According to PBEsol, tetragonal SiCO₄ (space group P4/nbm, tetragonal) (remark: doubtful: it includes the strain energy of another functional's geometry) has a formation energy of -1.12 eV atom⁻¹.
At the PET-MAD-S 1.6 (machine-learned potential) level, orthorhombic Pb₃ZrF₁₀ (space group Pmmm, orthorhombic) shows a lowest optical phonon frequency at Γ (imaginary shown as negative) of -114.1 1/cm.
According to TPSS, orthorhombic CuInSnO₄ (space group Pmc2₁, orthorhombic) (remark: doubtful: it includes the strain energy of another functional's geometry) has a formation energy of -1.22 eV atom⁻¹.
At the r2SCAN level, KScHf2O6 (space group Pmm2) shows a conduction-band effective mass of 2.50 m0.
According to PBE+U, orthorhombic NaVSiO₄ (space group Cmcm, orthorhombic) has a calculated Eg sampled on the k-grid (possibly larger than the full-zone gap, set to 0 when less than 0.1 eV) of 2.16 eV.
According to PBE, trigonal Na₂Li₂TeSe₃ (space group P3m1, trigonal) has a volume of 24.4 Å3/atom.
At the PET-OMat-S (machine-learned potential) level, Hg5S3Te2 (space group I4/mmm) shows a volume of 25.5 Å3/atom.
At the PBEsol level, orthorhombic BaSrHf₂O₆ (space group Amm2, orthorhombic) shows a conduction-band effective mass of 0.47 m0.
According to PBE, orthorhombic K₃CoGe₄ (space group Pmmn, orthorhombic) has a formation energy of -0.07 eV atom⁻¹.
Experimentally, SrTe (Fm-3m) has a refractive index of 2.408 (at 589 nm). At the r2SCAN level, NaCl-type strontium telluride shows a relative permittivity εr (electronic contribution, averaged over directions) of 5.449, a direction-averaged n(0) of 2.334 and a birefringence Δn (ne − no) of 0.000.
At the PBEsol level, Ga2CO (space group P3m1) (-1.5% uniaxial strain along [11-20]) shows a volume of 12.3 Å3/atom.
Measurements on unstrained WSe2 (P63/mmc) find a highest zone-centre phonon of 310 cm⁻¹ (resonant Raman scattering). According to PET-OMat-S+D3(BJ) (machine-learned potential), 2H-tungsten diselenide (space group P6₃/mmc, hexagonal) ((0001) in-plane biaxial strain of +2%, no out-of-plane cell relaxation) (remark: without LO-TO splitting) has a top zone-centre optical mode of 299 1/cm.
According to MACE-MPA-0 (machine-learned potential), LaCeH6 (space group R-3m) (+3% biaxial strain in the (11-20) plane, other dimensions held) has an energy relative to the unstrained structure of 10.61 meV per atom and a mean in-plane stress σ∥ (positive = tensile) of 5.135 GPa.
At the PBE level, orthorhombic HfZr₃S₄O₄ (space group Cmmm, orthorhombic) shows a ρ_calc of 5.149 g cm⁻³, a ⟨dNN⟩ of 2.255 Å, a lattice parameter along the a axis of 6.849 Å, a cell length b of 8.850 Å, a lattice constant c of 6.857 Å and a Zr-site bond distance averaged over the first neighbor shell of 2.145 Å.
Experiment gives unstrained BaTiO3 (R3m) a volume of 12.84 Å³/atom (diffraction). At the rigid-ion Morse (force field) level, rhombohedral barium titanate (-1.6% (0001) biaxial strain) (remark: doubtful) shows a volume of 12.5 Å3/atom.
As measured, LaZn (Pm-3m) has a band gap of 0 eV (B2, a metal, no gap). At the PW91 level, CsCl-type LaZn shows a calculated band gap of 0.00 eV.
At the PBE level, orthorhombic Te₂MoO₉ (space group Cmmm, orthorhombic) shows a formation energy of -1.13 eV atom⁻¹.
According to PBEsol, tetragonal ordered AlP₀.₆As₀.₄ (space group I4̄m2, tetragonal) has a volume of 21.4 Å3/atom.
At the LDA level, In4PAsSb2 (space group Aem2) shows a configurational energy (I4̄ ordering taken as zero) of 1.205 meV per atom.
At the MACE-MPA-0 (machine-learned potential) level, rhombohedral Mn₃CoO₄ (space group R3̄m, rhombohedral) shows a compression modulus of 171 GPa.
According to PET-OMat-S (machine-learned potential), tetragonal Mo₂SiN (space group P4/mmm, tetragonal) has a single-crystal elastic constant C44 of 12.55 GPa and a polycrystalline Poisson's ratio ν (Hill average) of 0.403.
According to vdW-DF-cx, Pt3NiGe2Si2 (space group Pm) (+1.2% uniaxial strain along [001]) has a density of states N(E) averaged over approximately EF ± 0.4 eV of 0.298 states/eV per atom.
According to r2SCAN, tetragonal Pb₂MnTeO₆ (space group I4/mmm, tetragonal) has a highest spin magnetic moment among all atomic sites of 4.450 Bohr magnetons.
At the PBEsol level, orthorhombic niobium pentoxide (space group Pmmn, orthorhombic) (-2% axial strain in the [001] direction) shows a first-shell Nb bond distance (max.) of 2.201 Å and an avg. transverse strain εT of 0.335 %.
At the rVV10 level, MgSnSe2 (space group P4/nmm) (remark: doubtful: the gap is so narrow that the bands may be inverted) shows a conduction-band effective mass of 0.33 m0.
According to LDA, monoclinic SnTiI₈ (space group P2, monoclinic) has a reciprocal of the direction-averaged inverse hole effective mass of 0.560 m0.
According to PBE, DyFe8NiSi2 (space group I41/amd) has a volume of 12.8 Å3/atom.
At the revPBE level, orthorhombic NaLaZr₂O₆ (space group Amm2, orthorhombic) (remark: doubtful: it includes the strain energy of another functional's geometry) shows a formation energy of -3.02 eV atom⁻¹.
According to LDA, tetragonal CaAg₂GeO₄ (space group I4̄2m, tetragonal) has a volume of 14.6 Å3/atom.
At the MACE-MPA-0 (machine-learned potential) level, tetragonal TiTaO₄ (space group P4̄m2, tetragonal) (remark: without LO-TO splitting) shows a top zone-centre optical mode of 609 1/cm.
At the PBEsol level, orthorhombic InGaS₂Te (space group Imm2, orthorhombic) shows a conduction-band effective mass of 0.21 m0.
According to PBEsol, tetragonal CrFeCuIn (space group P4mm, tetragonal) (under an applied pressure of 4 GPa) (remark: not the ground state) has a calculated band gap of 0.00 eV.